Calculated properties

1. CdZnO2 (Pmn21), (010) surface, 6.1 Å film: DFT-LDA (remark: doubtful: it includes the strain energy of another functional's geometry) specific surface energy 2.3 J m-2
2. rhombohedral In$_{3}$GaO$_{6}$ (R3), W substituting for In ($\mathrm{W_{In}}$) (site 3 of 3), 1 in every 12 substituted: DFT-LDA (remark: doubtful: it includes the strain energy of another functional's geometry) substitution energy 1.8 eV
3. CdPbSTe (R3m), Bi substituting for Pb, 1 in 7: WC calculated largest eigenvalue gap in the neighborhood of the Fermi level 0.240 eV, calculated E$_{LUMO}$ − E$_{HOMO}$ 0.000 eV
4. WP2 (C2/m), (100) surface, 11.1 Å film: vdW-DF2 (remark: doubtful: it includes the strain energy of another functional's geometry) specific surface energy 1.1 J m-2
5. rhombohedral SnHfO$_{3}$ (R$\bar{3}$), nanosheet, thickness of 2 layers: HSE06@PBE CBM depth below vacuum 2.2 eV
6. trigonal ZrAlN$_{2}$ (P$\bar{3}$m1), (10$\bar{1}$0) face, 10.4 Å thick: GGA-PBE specific surface energy 1.6 J m-2
7. tetragonal Li$_{4}$NF (I4$_{1}$/a): GGA-PBEsol E$_{form}$ -1.3 eV/atom
8. tetragonal Hf$_{2}$GeSiO$_{8}$ (I$\bar{4}$m2), neutral Hf vacancy defect ($\mathrm{v_{Hf}}$) (site 2 of 2), supercell size: 48 atoms, reference: pure elements: GGA-PBEsol ΔE$_{f}$ 18.5 eV
9. BaSeS (Cc), (010) surface, 9.6 Å film: PBE+D3 ionization potential (IP) 4.3 eV
10. NaCl-type strontium monotelluride, (110) face, 9.5 Å thick: WC CBM depth below vacuum 1.9 eV; vs experiment: SrTe (Fm-3m): electron affinity 2.4 eV (temperature dependence of conductivity and thermionic emission)
11. rhombohedral NbSSe (R3m), nanosheet, layer count 1: GGA-PBE (remark: doubtful: it includes the strain energy of another functional's geometry) E$_{form}$ -0.9 eV/atom
12. cubic Nb$_{6}$InSn (Pm$\bar{3}$), neutral Sn-on-In antisite defect ($\mathrm{Sn_{In}}$), 32-atom supercell: RPBE (remark: doubtful) DOS within ~0.4 eV of E$_{F}$ 1.165 states/eV per atom
13. WSiC2 (P3m1): rSCAN DOS within ~0.4 eV of E$_{F}$ 0.324 states/eV per atom
14. L11 CuNi, (11$\bar{2}$0) face, 7.4 Å thick: GGA-PBEsol vacuum work function 4.6 eV
15. 2H-WSSe (P63mc), sheet, 1 layer: PBE+D3(BJ) (remark: doubtful) ionization potential (IP) 5.0 eV
16. hafnium(IV) telluride, nanosheet: GGA-PBEsol vacuum work function 4.8 eV